crystal; symmetry; system; method; remark; calculated band-gap energy [eV]; lab value
trigonal InAl₅As₄Bi₂; P3m1, No. 156; at the lattice parameters of InAl₅As₄Sb₂; mTASK; doubtful: so small a gap may close between the k-points; 0.02; -
hexagonal AuCuAl₂O₄; P6̄m2, No. 187; at a pressure of 4 GPa; AM05; -; 1.13; -
rhombohedral InGaN₂; R3̄m, No. 166; at a pressure of 6 GPa; PBEsol; -; 0.65; In0.5Ga0.5N (alloy, wurtzite, P63mc): band gap 1.75 eV (film, 295 K, optical absorption)
K2TiCl6; P-3m1; -; HSE06; -; 3.36; -
Sc2HfCu2; P-3m1; -; r²SCAN; -; 0.00; -
cubic zinc selenide; -; uniaxial strain ε = +3% along [001]; evGW0@PBEsol; -; 2.42; unstrained ZnSe (F-43m): band gap 2.7 eV (bulk)
cubic BaSrAuBi; F4̄3m, No. 216; -; r²SCAN; -; 0.71; -
trigonal Tl₂Ga₂S₃Te; P3m1, No. 156; at a pressure of 1.5 GPa; HISS; -; 0.93; -
tetragonal YRu₂GeSi; I4mm, No. 107; +3% (001) biaxial strain, out-of-plane dimension fixed; HSE06; -; 0.00; -
tetragonal ZrVGe; I4/mmm, No. 139; -; LDA; -; 0.00; -
Sr2Au3Ga; Pmm2; -; r2SCAN+rVV10; -; 0.00; -
rhombohedral cadmium cyanamide (CdCN₂); R3̄m, No. 166; -; HSE06; -; 3.63; -
tetragonal Mg₂ScPd₃; P4/mmm, No. 123; +3% axial strain along [110] at fixed cross-section; LDA; -; 0.00; -
cubic MnSn; P2₁3, No. 198; at the lattice parameters of MnGe; MS1; -; 0.00; -
L12 AgCu₃; Pm3̄m, No. 221; at the lattice parameters of PdCu₃; HSEsol; -; 0.00; -
rhombohedral Ti₃SeS₅; R3, No. 146; -; r2SCAN+D3(BJ); doubtful: the gap is so narrow that the bands may be crossed or inverted; 0.02; -
tetragonal MnZnSi; I4/mmm, No. 139; -; MGGAC; -; 0.00; -
Ca2PtFeN; P4/mmm; -; HSE06; -; 0.00; -
GdGaO3; R3c; -; r2SCANh; -; 5.66; -
SnSi2Ge3; Cm; +2% biaxial strain in the (001) plane, other dimensions held; HSE06; -; 0.65; -
1T-hafnium diselenide; -; -; HSE06+D3(BJ); -; 1.16; band gap 1.31 eV (20 K, transmittance and thermoreflectance)
trigonal In₂B₄As₃Sb₃; P3m1, No. 156; -; HSE06; -; 0.00; -
tetragonal CsZnTlF₄; I4mm, No. 107; +3% axial strain along [001] at fixed cross-section; HSE06; -; 5.36; -
Ba3Mg2Cu2As4; P-3m1; -; TASK; -; 0.81; -